First-principles data

1. tetragonal La2PN (space group P4/mmm, #123): GGA-PBE elastic constant C44 45.42 GPa, Poisson's ratio (Hill average) 0.244, longitudinal speed of sound in a polycrystal 5.264 km/s, transverse speed of sound in a polycrystal 3.065 km/s, elastic Debye temperature 353.3 K
2. WTaAl10 (space group P312): PET-OMat-S (machine-learned potential) elastic constant C44 104.0 GPa
3. rhombohedral TaNbMoP3 (space group R3, #146): SevenNet-0 (machine-learned potential) elastic constant C44 94.93 GPa, Poisson's ratio (Hill average) 0.328, longitudinal speed of sound in a polycrystal 5.856 km/s, transverse speed of sound in a polycrystal 2.962 km/s, elastic Debye temperature 396.2 K
4. Sn3As4 (space group P63/m): PET-MAD-S 1.6 (machine-learned potential) elastic constant C44 13.54 GPa
5. rhombohedral ordered In0.2Ga0.4Al0.4N (space group R3m, #160): PET-OMat-S (machine-learned potential) elastic constant C44 80.32 GPa, Poisson's ratio (Hill average) 0.254, Vickers hardness (empirical estimate) 14.41 GPa, longitudinal speed of sound in a polycrystal 7.471 km/s, transverse speed of sound in a polycrystal 4.290 km/s, elastic Debye temperature 617.6 K
6. rhombohedral ordered Hf0.5Ti0.5TaSi2 (space group R3m, #160): MACE-MPA-0 (machine-learned potential) elastic constant C44 121.1 GPa, Poisson's ratio (Hill average) 0.258, longitudinal speed of sound in a polycrystal 4.996 km/s, transverse speed of sound in a polycrystal 2.853 km/s, elastic Debye temperature 367.1 K
7. ScAlN2 (space group P4/mmm): SevenNet-l3i5 (machine-learned potential) elastic constant C44 169.2 GPa
8. cubic LiPd2Sn (space group Fm-3m, #225): r²SCAN elastic constant C44 59.18 GPa, Poisson's ratio (Hill average) 0.399
9. B2 CoFe: RPBE elastic constant C44 119.8 GPa, largest spin moment on one atom 2.831 μB [measured: ordered moment = 2.8 μB (for Fe, ordered alloy, approximate, neutron diffraction and magnetization)]
10. hexagonal NiPd (space group P-6m2, #187): EAM (force field) elastic constant C44 34.78 GPa, Poisson's ratio (Hill average) 0.363, longitudinal speed of sound in a polycrystal 4.541 km/s, transverse speed of sound in a polycrystal 2.104 km/s, elastic Debye temperature 298.0 K
11. rhombohedral Mn2Ni4CdGa (space group R-3m, #166): MACE-MPA-0 (machine-learned potential) elastic constant C44 41.80 GPa, Poisson's ratio (Hill average) 0.367, longitudinal speed of sound in a polycrystal 4.772 km/s, transverse speed of sound in a polycrystal 2.184 km/s, elastic Debye temperature 310.9 K
12. tetragonal YAlN2 (space group P4/mmm, #123): PET-MAD-S 1.6 (machine-learned potential) elastic constant C44 146.3 GPa
13. cubic ThC (space group Fm-3m, #225), in the ThN lattice: rVV10 elastic constant C44 73.75 GPa, Poisson's ratio (Hill average) 0.304, longitudinal speed of sound in a polycrystal 5.022 km/s, transverse speed of sound in a polycrystal 2.664 km/s, elastic Debye temperature 339.8 K [measured: unstrained ThC (Fm-3m): Debye temperature = 262 K (calorimetric, heat capacity)]
14. trigonal ZrTe2 (space group P-3m1, #164), in the PtTe2 lattice: PBE+D3(BJ) elastic constant C44 74.96 GPa, Drude plasma energy (mean over directions) 3.392 eV, Drude plasma energy (in the basal plane) 3.733 eV, Drude plasma energy (along c) 2.577 eV, resistivity times mean free path, ρλ (mean over directions) 21.20 10⁻¹⁶ Ω m², resistivity times mean free path, ρλ (in the basal plane) 17.90 10⁻¹⁶ Ω m²
15. rhombohedral Cd6Se5Te (space group R3, #146): bond-order (force field) elastic constant C44 11.73 GPa
16. tetragonal Fe3Co2Ni (space group P4/mmm, #123): LDA elastic constant C44 136.6 GPa, largest spin moment on one atom 2.561 μB
17. hexagonal Pb3Si3N8 (space group P-6, #174): MACE-MPA-0 (machine-learned potential) elastic constant C44 31.08 GPa, Poisson's ratio (Hill average) 0.277, longitudinal speed of sound in a polycrystal 4.058 km/s, transverse speed of sound in a polycrystal 2.252 km/s, elastic Debye temperature 306.7 K
18. tetragonal MoGeO4 (space group I-4m2, #119): PET-OMAD-S (machine-learned potential) elastic constant C44 34.58 GPa, Poisson's ratio (Hill average) 0.372, longitudinal speed of sound in a polycrystal 6.288 km/s, transverse speed of sound in a polycrystal 2.837 km/s, elastic Debye temperature 418.9 K
19. rhombohedral TiNbCP (space group R3m, #160): PET-OMat-S (machine-learned potential) elastic constant C44 131.9 GPa, Poisson's ratio (Hill average) 0.255, longitudinal speed of sound in a polycrystal 7.734 km/s, transverse speed of sound in a polycrystal 4.436 km/s, elastic Debye temperature 618.1 K
20. trigonal PtCoPd (space group P3m1, #156): SevenNet-0 (machine-learned potential) elastic constant C44 51.25 GPa, Poisson's ratio (Hill average) 0.323, longitudinal speed of sound in a polycrystal 4.218 km/s, transverse speed of sound in a polycrystal 2.157 km/s, elastic Debye temperature 297.8 K
21. Pt (space group Fm-3m): GGA-PBEsol elastic constant C44 80.79 GPa, Poisson's ratio (Hill average) 0.391, longitudinal speed of sound in a polycrystal 4.204 km/s, transverse speed of sound in a polycrystal 1.776 km/s, elastic Debye temperature 242.4 K [measured: C44 = 76 GPa (fcc), Poisson's ratio = 0.38 (fcc), longitudinal speed of sound = 4080 m/s (fcc, 293 K), transverse speed of sound = 1730 m/s (293 K), Debye temperature = 225 K (fcc, 298 K)]
22. tetragonal LiSrGaP2 (space group I-4m2, #119): PET-OMat-S (machine-learned potential) elastic constant C44 12.17 GPa, Poisson's ratio (Hill average) 0.288, longitudinal speed of sound in a polycrystal 4.851 km/s, transverse speed of sound in a polycrystal 2.647 km/s, elastic Debye temperature 323.6 K
23. Hf2ZrSnS8 (space group I-42m): SevenNet-0+D3(BJ) (machine-learned potential) elastic constant C44 3.90 GPa, Poisson's ratio (Hill average) 0.449
24. tetragonal TiTaNbCo9 (space group P4mm, #99): MACE-MPA-0 (machine-learned potential) elastic constant C44 140.7 GPa